* chromium(II) iodide [P2_1, No. 4], +1.5% biaxial strain in the (010) plane: PET-OMat-S+D3(BJ) (machine-learned potential) volume 32.4 A^3/atom [expt.: unstrained CrI2 (Cmc21): volume = 33.43 Å³/atom (diffraction)]
* TiCoSi [P-62m], +1.5% uniaxial strain along [0001]: PET-OMat-S (machine-learned potential) strain energy per atom 1.484 meV atom⁻¹, uniaxial stress (tension positive) 2.423 GPa
* BaSrF4 [R-3m, No. 166]: PET-MAD-S 1.6 (machine-learned potential) volume 18.0 A^3/atom
* K4SbVO6 [P3, No. 143]: r²SCAN calculated minimum direct band gap 2.282 eV
* GeBi2Te4, sheet: HSE06@PBE EA 3.95 eV
* WMoN2 [P-3m1, No. 164], +3% uniaxial strain along [1-100], other dimensions held: PBE DOS near EF (about ±0.2 eV) 0.451 states/eV per atom, Fermi-surface average of vF 7.109 10⁵ m/s
* InAl [R-3m, No. 166]: PBEsol cell parameter a 3.161 Å, cell length c 14.70 Å, theoretical density 5.554 g/cm^3, nearest-neighbor distance averaged over all atoms 3.054 Å
* NiCu [Cmmm, No. 65]: PBE Fermi-surface average of vF 3.202 10⁵ m/s, relative total energy (P4/mmm phase taken as zero) 13.43 meV atom⁻¹